DFT results

Within PBE, CsCl-type MgAg (remark: without LO-TO splitting) is found to have a highest Γ-point phonon frequency of 210 1/cm.
TiS2 (space group P-3m1) (-1.2% biaxial strain in the (0001) plane) was studied in LDA (remark: without LO-TO splitting), where its highest Γ-point phonon frequency equals 403 1/cm.
Within LDA, hexagonal GaP (remark: without LO-TO splitting) is found to have a highest Γ-point phonon frequency of 377 1/cm. Experimentally, GaP (zinc blende, F-43m) has a highest zone-centre phonon of 367.3 cm⁻¹ (300 K, Raman scattering).
Within MACE-MPA-0 (machine-learned potential), Cd3BiPAs2 (space group P-6m2) (remark: without LO-TO splitting) is found to have a highest Γ-point phonon frequency of 242 1/cm.
Within PBE, PdMn (space group Pm-3m) (at 10 GPa) (remark: without LO-TO splitting) is found to have a highest Γ-point phonon frequency of 222 1/cm.
α-quartz SiO2 (space group P3221) (-1.2% uniaxial strain along [0001]) was studied in PBEsol (remark: without LO-TO splitting), where its highest Γ-point phonon frequency equals 1138 1/cm. Experiment gives unstrained SiO2 (P3221) a highest zone-centre phonon of 1157 cm⁻¹ (1.5 K, infrared reflectivity fit).
A sheet of GaSe (+1% uniaxial strain along a shortest lattice vector) was studied in r²SCAN (remark: without LO-TO splitting), where its highest Γ-point phonon frequency equals 307 1/cm.
Within SevenNet-l3i5 (machine-learned potential), chalcopyrite CuAlTe2 (remark: without LO-TO splitting) is found to have a highest Γ-point phonon frequency of 308 1/cm.
Within SevenNet-0 (machine-learned potential), TaNbO4 (space group Cmmm) (remark: without LO-TO splitting) is found to have a highest Γ-point phonon frequency of 601 1/cm.
Within PET-OMat-S (machine-learned potential), NbV2WSi8 (space group Pmmm) (remark: without LO-TO splitting) is found to have a highest Γ-point phonon frequency of 411 1/cm.
Within MACE-MPA-0 (machine-learned potential), YHf2TaO8 (space group I-4) (remark: without LO-TO splitting) is found to have a highest Γ-point phonon frequency of 781 1/cm.
ZrGa2-type TiAl2 (-1.2% uniaxial strain along [100]) was studied in PBE (remark: without LO-TO splitting), where its highest Γ-point phonon frequency equals 352 1/cm.